1. SnGeS₂Se₂ (No. 6), +2.4% uniaxial deformation along [001], cell otherwise fixed: PBE+D3(BJ) calculated Eg 0.2 eV
2. phosphorus triiodide (No. 173): HSE06@PBE calculated Eg 2.8 eV
3. ordered RuGe₀.₂₅Si₀.₇₅ (No. 146): DFT (PBEsol) calculated Eg 0.2 eV
4. Al₃LuO₆ (No. 146), constrained to the GaAl₃O₆ lattice: vdW-DF calculated Eg 6.0 eV
5. AlGaIn₂Se₆ (No. 187): HSE06 hybrid DFT calculated Eg 0.0 eV
6. Mo2S3Se (P3m1): PBE+D3(BJ) calculated Eg 0.7 eV; vs experiment: Mo2S3Se (alloy, P63/mmc): optical gap = 1.79 eV (1 layer, photoluminescence)
7. alpha-rhombohedral boron, (10-10)-plane biaxial strain: -0.8%: GW (G0W0 from PBE) calculated Eg 1.9 eV; vs experiment: unstrained B (phase not stated): band gap = 1.53 eV (298 K)
8. yellow indium(III) iodide, (001)-plane biaxial strain: +1.5%: HSE06@PBE calculated Eg 3.1 eV; vs experiment: InI3 (P21/c): optical gap = 2.71 eV (from a Tauc plot for indirect transitions, at an unstated temperature, by diffuse reflectance, on a powder)
9. ordered AlAs₀.₅P₀.₅ (No. 156), (10-10)-plane biaxial strain: +3%: GW (G0W0 from PBE) calculated Eg 1.9 eV
10. ordered Hf₀.₇₅Zr₀.₂₅O₂ (No. 38): HSE06@PBE calculated Eg 6.4 eV
11. 1T-hafnium disulfide: DFT (PBEsol) calculated Eg 0.7 eV; vs experiment: band gap = 1.96 eV
12. ScGaBi2O6 (R3), +0.8% uniaxial strain along [11-20]: DFT (PBE) calculated Eg 3.0 eV
13. VTiO₄ (No. 65): LDA+U calculated Eg 0.0 eV
14. PbHgTe2 (R3m): HSE06@PBE calculated Eg 0.9 eV
15. lanthanum scandate (No. 156): DFT (PBEsol) calculated Eg 3.4 eV; vs experiment: LaScO3 (Pnma): band gap = 6.0 eV (onset of optical conductivity)
16. ordered In₀.₅Ga₀.₅Te (No. 23), under 4 GPa pressure: PBE+rVV10L calculated Eg 0.0 eV
17. anti-NiAs-type niobium nitride, (0001)-plane biaxial strain: +2%: r2SCAN meta-GGA calculated Eg 0.0 eV; vs experiment: unstrained NbN (Fm-3m): band gap = 0 eV (a metal, no gap)
18. cubic lanthanum aluminate (No. 221): HSE06@PBE calculated Eg 5.2 eV; vs experiment: LaAlO3 (amorphous): band gap = 5.6 eV
19. SnSi₂O₆ (No. 5), constrained to the TiSi₂O₆ lattice: DFT (PBE) calculated Eg 3.4 eV
20. Zn₂CaO₃ (No. 156): HSE06@PBE calculated Eg 2.5 eV
21. germanium monoxide (No. 62): optB88-vdW calculated Eg 1.6 eV
22. ordered Ge₀.₂₅Si₀.₇₅ (No. 160): HSE06@PBE calculated Eg 1.1 eV
23. VSnS4 (C2/m): PBE+D3(BJ) calculated Eg 0.0 eV
24. Mg₂PCl (No. 160): GW (G0W0 from PBEsol) calculated Eg 1.2 eV